In the lab, LiNbS2 (P63/mmc) at ambient pressure shows a volume of 15.49 Å³/atom (diffraction). Calculations on 2H-LiNbS2 (at 3 GPa) with PBEsol yield a cell volume per atom of 14.9 Å³ per atom.
Measurements on unstrained RuO2 (P42/mnm) find a volume of 10.45 Å³/atom (diffraction). With SevenNet-0 (machine-learned potential), we obtain for rutile RuO2 (+0.75% uniaxial strain along [110]) a cell volume per atom of 10.8 Å³ per atom.
In the lab, ZnO (P63mc) at ambient pressure shows a thermal conductivity of 54 W/(m K) (single crystal, along c, 300 K). In the lab, ZnO (wurtzite, P63mc) at ambient pressure shows a thermal conductivity of 0.54 W/(cm K), or 54 W/(m K) (approximate value) and a thermal conductivity of 60 W/(m K) (in the basal plane). With PBEsol, we obtain for wurtzite ZnO (P63mc) (at 7.5 GPa) a lowest ω_opt(Γ) (< 0 if imaginary) of 81.96 cm^-1, an average κL at room temperature of 41.41 W/(m K), a lattice contribution to the thermal conductivity normal to the c axis at room temperature of 37.86 W/(m K), a lattice thermal conductivity κL along c at room temperature of 48.52 W/(m K) and an average lattice thermal conductivity of the isotopically pure crystal at room temperature of 46.48 W/(m K).
When Mo (Im-3m) is measured, the volume is 15.57 Å³/atom (diffraction). Calculations on Mo with PBEsol yield a cell volume per atom of 15.4 Å³ per atom.
Experiment gives unstrained BaO2 (I4/mmm) a highest zone-centre phonon of 843 cm⁻¹ (powder, Raman). With r2SCAN, we obtain for tetragonal BaO2 (I4/mmm) (+1.2% biaxial strain in the (001) plane) (remark: without LO-TO splitting) a top zone-centre optical mode of 914 cm^-1.
Calculations on ordered Ga0.5Al0.5N (P3m1) (-2.4% biaxial strain in the (0001) plane) with PBEsol yield an elastic stiffness coefficient c13 of 113.3 GPa, an elastic stiffness coefficient c33 of 439.8 GPa, an elastic stiffness coefficient c44 of 90.03 GPa, an energy difference ΔE with respect to the unstrained lattice of 18.87 meV/atom, an average in-plane stress (tensile positive) of -11.63 GPa and a polycrystalline Poisson's ratio ν (Hill average) of 0.286.
Calculations on CaZn2As2 (P-3m1) with PBE yield a harmonic average of the effective mass of holes over crystal directions of 0.150 m₀.
When OsSi (P213) is measured, the volume is 13.22 Å³/atom (diffraction). With PET-MAD-S 1.6 (machine-learned potential), we obtain for FeSi-type OsSi a cell volume per atom of 13.4 Å³ per atom.
With PBE, we obtain for ordered Ga0.5Al0.5P0.5Sb0.5 (Pmm2) a harmonic average of the effective mass of holes over crystal directions of 0.163 m₀.
Calculations on NbTaAl2 (I4/mmm) with PBEsol yield a cell volume per atom of 16.4 Å³ per atom.
With PBEsol, we obtain for TiNiSb (F-43m) a N(E) within ~0.2 eV of EF of 1.203 states/eV per atom, a ⟨vF⟩ of 2.328 10⁵ m/s, a Voigt–Reuss–Hill shear modulus of 63.82 GPa, a Hill-averaged Young's modulus of 166.2 GPa, an elastic stiffness coefficient c11 of 226.7 GPa and an elastic stiffness coefficient c12 of 96.32 GPa.
Calculations on hcp La with PBEsol (remark: doubtful) yield a N(E) within ~0.2 eV of EF of 1.775 states/eV per atom and a ⟨vF⟩ of 3.356 10⁵ m/s.
With SevenNet-0 (machine-learned potential), we obtain for beta-PdCu (-1.2% biaxial strain in the (001) plane) (remark: without LO-TO splitting) a top zone-centre optical mode of 196 cm^-1.
Experimentally, AlP (F-43m) at ambient pressure has a smallest direct gap of 3.6 eV (298 K, at zone centre). Calculations on zinc-blende AlP (F-43m) (at 0.5 GPa) with GW (G0W0@PBEsol) yield a calculated smallest valence-to-conduction band gap at the same k-point of 4.158 eV.
As measured, Al (Fm-3m) has an electron–phonon coupling constant of 0.38 (by McMillan's formula). With r2SCAN, we obtain for Al an electron-phonon coupling strength λ of 0.370 and an electronic mean free path at room temperature of 27.53 nm.
Calculations on TiWMoAl (F-43m) with r2SCAN yield an E_f of -0.16 eV/atom.
Calculations on Mg2Si (Fm-3m) (-1% biaxial strain in the (110) plane) with PET-OMAD-S (machine-learned potential) yield an energy difference ΔE with respect to the unstrained lattice of 1.580 meV/atom and an average in-plane stress (tensile positive) of -1.221 GPa.
With r2SCAN, we obtain for VSb2 (I4/mcm) (on the lattice of TiSb2) a net magnetic moment μ of 0.33 μB/atom.
With PBEsol, we obtain for D022 TiAl3 (I4/mmm) (at 9 GPa) a N(E) within ~0.2 eV of EF of 0.406 states/eV per atom, a ⟨vF⟩ of 4.782 10⁵ m/s, a ħω_p (directional average) of 4.390 eV, an in-plane Drude plasma frequency of 4.507 eV, a Drude plasma energy ħω_p along the c axis of 4.145 eV and a (ρλ)_avg over directions of 13.81 10⁻¹⁶ Ω m².
When W (Im-3m) is measured, the shear modulus is 157 GPa (polycrystal, 298 K, typical value, isotropic), the Young's modulus is 400 GPa (bcc), the C11 is 522.7 GPa (single crystal, 298 K, ultrasonic pulse superposition) and the C12 is 198 GPa (cubic, single crystal, 293 K). Calculations on W with PBE yield a N(E) within ~0.2 eV of EF of 0.446 states/eV per atom, a ⟨vF⟩ of 8.004 10⁵ m/s, a Voigt–Reuss–Hill shear modulus of 149.1 GPa, a Hill-averaged Young's modulus of 384.8 GPa, an elastic stiffness coefficient c11 of 515.1 GPa and an elastic stiffness coefficient c12 of 201.7 GPa.
With PBEsol, we obtain for Ga3Sb2As (I-4m2) a Voigt–Reuss–Hill shear modulus of 32.92 GPa, a Hill-averaged Young's modulus of 82.57 GPa, an elastic stiffness coefficient c11 of 104.0 GPa, an elastic stiffness coefficient c12 of 23.66 GPa, an elastic stiffness coefficient c13 of 40.28 GPa and an elastic stiffness coefficient c33 of 86.64 GPa.
Measurements on Pt (Fm-3m) find a volume of 15.09 Å³/atom (diffraction). Calculations on Pt with r2SCAN yield a cell volume per atom of 15.3 Å³ per atom.
Experiment gives LaP (Fm-3m) at ambient pressure a bulk modulus of 67 GPa. Calculations on rock-salt LaP (Fm-3m) (at 8 GPa) with PBEsol yield a bulk elastic modulus of 108 GPa.
With r2SCAN, we obtain for Ta2RuPt (I4/mmm) a bulk resistivity × MFP, basal plane of 7.133 10⁻¹⁶ Ω m² and a ρλ product along [001] of 13.73 10⁻¹⁶ Ω m².